Sn2SiC in R3m, No. 160, (11-20) facet, 5.8 Å film | DFT (PBE) (remark: doubtful: it includes the strain energy of another functional's geometry) | specific surface energy 0.64 J m-2
MoGeSi in I4mm, No. 107 | SevenNet-0 (machine-learned potential) | lowest zone-centre optic mode frequency (negative when imaginary) 120.5 cm⁻¹
In3Sb3Se2STe6, atomically thin sheet | HSE06 hybrid DFT (remark: doubtful: it includes the strain energy of another functional's geometry) | enthalpy of mixing from the two-dimensional end members InSbSeTe2 and InSbSTe2 of the same structure type -0.655 meV per atom
gallium tantalate in Pmc21, No. 26, (0 1 0) facet, 15.0 Å film | HSE06@PBE | theoretical direct band gap 4.688 eV
In3Al2P5 in R3m, (11-20) surface, 8.2 Å film | AM05 | EA 3.87 eV
orthorhombic CoTe2 in Pnnm, Cu substituting for Co, 1 in 8 | DFT-LDA | DOS near EF (about ±0.4 eV) 0.699 states/eV per atom | total spin moment per cell 0.000 μ_B | largest local spin magnetic moment μ_spin 0.000 μ_B
zinc-blende tin carbide, (1 1 0) facet, 5.3 Å film, hydrogen-capped | HSE06@PBE | VBM depth below vacuum 5.15 eV
MoTaS2Se2 in P3m1, No. 156, neutral Mo vacancy, 24-atom cell | WC | DOS near EF (about ±0.4 eV) 0.555 states/eV per atom
GaAlNP in Pmn21 | r2SCAN meta-GGA | modulus of rigidity (Hill average) 66.51 GPa | VRH Young's modulus 168.5 GPa | νH 0.267 | empirical Vickers hardness estimate 10.04 GPa | polycrystalline P-wave velocity 7.360 km s⁻¹ | polycrystalline transverse sound velocity 4.153 km s⁻¹
ZrTiS3Se in P3m1, P substituting for S (site 2 of 3), 1 in 12 | r2SCAN meta-GGA (remark: doubtful: it includes the strain energy of another functional's geometry) | ΔE_sub 2.57 eV
Ni2Cu3 in C2/m | r2SCAN meta-GGA | DOS near EF (about ±0.2 eV) 0.724 states/eV per atom
thortveitite (scandium disilicate) in C2/m, No. 12 | MACE-MPA-0 (machine-learned potential) | V/N 11.9 Å3/atom; vs observed: volume 11.47 Å³/atom (diffraction)